{"compound": "ordered Sr0.5Ca0.5Sb2", "space_group": "P-1, No. 2", "system": "+0.5% (001) biaxial strain", "method": "r2SCAN", "remark": "doubtful: two programs disagree under PBEsol", "maximum first-shell Ca–neighbour separation r_max [angstrom]": 4.199}
{"compound": "WZ InP", "system": "+1.5% strain along the [1-100] axis, no transverse cell relaxation", "method": "HSE06", "theoretical min. direct gap [eV]": 1.360, "elastic strain energy [meV/atom]": 1.958, "uniaxial stress (tension positive) [GPa]": 1.770, "measured": "InP (P63mc): band gap = 1.42 eV (nanostructure, 300 K, photoluminescence)"}